First-principles data

Within PBEsol+D3, ordered Ga₀.₂₅Al₀.₇₅N (space group P4̄m2) (at 5 GPa) is found to have a calculated smallest direct gap of 3.310 eV. Measurements on Ga0.25Al0.75N (alloy, P63mc) find a band gap of 5.2 eV (film, doped, 295 K, photoluminescence).

Within HSE06, InAlPSb (space group Pmm2) (+3% [010]/[100] shear strain) is found to have a calculated smallest direct gap of 0.732 eV.

Within r2SCAN, Sn₅Ge₇ (space group C2) (remark: doubtful: the gap is so narrow that the bands may be crossed or inverted) is found to have a calculated smallest direct gap of 0.415 eV.

TaO₂F (space group P4₂/mmc) ((001) in-plane biaxial strain of +1.5%) was studied in HSE06@PBE, where its calculated smallest direct gap equals 4.264 eV. Experimentally, unstrained TaO2F (perovskite-type with empty A site, Pm-3m) has a band gap of 4.1 eV (powder, diffuse reflectance).

Within WC, MgZn₂O₃ (space group P6₃mc) is found to have a calculated smallest direct gap of 1.321 eV. Experiment gives MgZn2O3 (alloy, P63mc) a band gap of 3.99 eV (film, optical transmission).

Within HSE06@PBE, SnSi₅C₆ (space group P3m1) ((0001) in-plane biaxial strain of +1.2%) is found to have a calculated smallest direct gap of 3.580 eV.

Zn₂HfSnO₆ (space group R3) was studied in r2SCAN, where its calculated smallest direct gap equals 3.120 eV.

Within r2SCAN, InP is found to have a calculated smallest direct gap of 0.854 eV. Measurements on InP (F-43m) find a band gap of 1.35 eV (300 K).

ordered Cd₀.₅Zn₀.₅Se (space group Pmc2₁) (at the lattice parameters of CdZnS₂) was studied in HSE06@PBE, where its calculated smallest direct gap equals 2.159 eV. When unstrained Cd0.5Zn0.5Se (alloy, F-43m) is measured, the band gap is 2.1 eV (experimental value quoted from Adachi's 2009 compilation).

Within HSE06@PBE, Pb₃SnO₄ (space group Pm) ((001) in-plane biaxial strain of +2%) is found to have a calculated smallest direct gap of 2.435 eV.

KScHf₂O₆ (space group Amm2) was studied in r²SCAN0, where its calculated smallest direct gap equals 6.641 eV.

GaAlO₃ (space group R32) was studied in PBE, where its calculated smallest direct gap equals 4.158 eV. Experiment gives GaAlO3 (alloy, R-3c) a band gap of 6.45 eV (film, XPS energy-loss onset).

Within HSE06, ordered Hf₀.₇₅Ti₀.₂₅O₂ (space group I4̄2m) is found to have a calculated smallest direct gap of 5.207 eV.

Within PBE0@PBE, smithsonite (ZnCO₃) (space group R3̄c) ((0001) in-plane biaxial strain of +1.6%) is found to have a calculated smallest direct gap of 7.595 eV.

Within LDA, Au₂S (space group Pn3̄m) (at 3 GPa) is found to have a calculated smallest direct gap of 1.845 eV.

Within HSE06@PBE, ordered InSe₀.₇₅S₀.₂₅ (space group P3m1) is found to have a calculated smallest direct gap of 1.161 eV.